We ran HISS on orthorhombic C2Cl4N3As in #63 and found that its computed energy band gap is 4.82 eV. When monoclinic Ga6As3P2Sb in #8 (+3% [001] uniaxial strain) is calculated with TASK, the computed energy band gap is 0.58 eV. We ran HSE06+D3(BJ) on monoclinic C20H8Cl4N2 in #14 (P = 2 GPa) and found that its computed energy band gap is 0.81 eV. We ran HSE12s on tetragonal Sn2Cu4Sr in #140 (ε_biax = +1.2% in the (001) plane) and found that its computed energy band gap is 0.00 eV. We ran HSE06 on rhombohedral Zr6Ag7F31 in #148 (+1% [11-20] uniaxial strain) and found that its computed energy band gap is 4.90 eV. We ran AK13 on monoclinic Ga2AgS3Cl in #8 and found that its computed energy band gap is 2.68 eV. We ran r2SCAN on B19 RhMo (-1.2% [100] uniaxial strain) and found that its computed energy band gap is 0.00 eV. As measured, unstrained RhMo (phase not stated) has a band gap of 0 eV (a metal, no gap). When orthorhombic ZnHg3Te4 in #38 is calculated with HSE06, the computed energy band gap is 0.32 eV. We ran HSE06 on cubic PbAgNi2 in #225 and found that its computed energy band gap is 0.00 eV. When rhombohedral TiSrH4 in #166 (P = 8 GPa) is calculated with HSE06, the computed energy band gap is 0.00 eV. When triclinic HgLi2SiSSe3 in #1 (P1 ordered phase, 50% dissimilar pairs) is calculated with vdW-DF2, the computed energy band gap is 1.36 eV. We ran r2SCAN on tetragonal Zr4Sr3BaO12 in #111 (+1% biaxial (001) strain at constant perpendicular cell length) and found that its computed energy band gap is 4.01 eV. When NiSbSn in R-3m (-0.5% biaxial strain in the (0001) plane) is calculated with rSCAN, the computed energy band gap is 0.00 eV. When Rb2CrCl2Br2 in I4/mmm (spins alternating (101) planes) is calculated with r2SCAN, the computed energy band gap is 0.00 eV. We ran HISS on BaCuCrAs2 in I-4m2 (spins parallel) and found that its computed energy band gap is 0.00 eV. When AgNi3Au3In3 in P3m1 is calculated with r2SCAN, the computed energy band gap is 0.00 eV. When Tl2Te in P-3m1 (+4.5% biaxial strain in the (0001) plane) is calculated with r2SCAN, the computed energy band gap is 0.50 eV. When monoclinic AlCo3WHf2Ge2 in #6 (lattice fixed to that of Ti2WCo3AlGe2) is calculated with HSE03, the computed energy band gap is 0.00 eV. When 1T-TiSe2 (P = 0.5 GPa) is calculated with HSE06+D3(BJ), the computed energy band gap is 0.00 eV. Experiment gives TiSe2 (1T, normal (undistorted) phase, P-3m1) at ambient pressure a band gap of 0.08 eV (single crystal, ARPES). We ran HSEsol on monoclinic Cu5Sn2S7 in #5 (ε_biax = +2.4% in the (100) plane) and found that its computed energy band gap is 0.00 eV. In experiments on Cu5Sn2S7 (C2), the optical gap is 1.45 eV (film, direct, p-type, 5.3e20 cm-3 holes, Tauc plot). We ran LDA on ZnRhCo2C in P4/mmm and found that its computed energy band gap is 0.00 eV. When hexagonal NiSrO3 (ε_biax = +2.4% in the (11-20) plane) is calculated with HSE06, the computed energy band gap is 3.07 eV. We ran LDA on FeNi2Al3 in P4/mmm and found that its computed energy band gap is 0.00 eV. When rhombohedral NiCoTa2Si2 in #166 is calculated with r2SCAN, the computed energy band gap is 0.00 eV. We ran MGGAC on tetragonal InPt6Ni in #123 (ε_biax = -1% in the (100) plane) and found that its computed energy band gap is 0.00 eV. When tetragonal Sn3Gd in #123 (-1% [110] uniaxial strain) is calculated with HSE06, the computed energy band gap is 0.00 eV. We ran HSE06 on stannite CdCu2GeTe4 (+2% [001] uniaxial strain) and found that its computed energy band gap is 0.63 eV. When cubic Ru3HfC in #221 (ε_biax = +1.6% in the (110) plane) is calculated with HSE06, the computed energy band gap is 0.00 eV. When tetragonal VGaO4 in #88 is calculated with DD-RSH-CAM, the computed energy band gap is 5.17 eV. We ran r2SCAN on monoclinic Sn2Cu2Rb3Cs in #6 (+1% biaxial (010) strain at constant perpendicular cell length) and found that its computed energy band gap is 0.00 eV. When orthorhombic K4Cs2I5Br in #38 (+3.6% shear deformation between [001] and [010]) is calculated with HSE06, the computed energy band gap is 4.77 eV. When triclinic N in #2 (+1.5% [010] uniaxial strain) is calculated with LDA, the computed energy band gap is 6.44 eV. As measured, N2 (Pa-3) has an optical gap of 8.5 eV (film, 6 K, VUV absorption).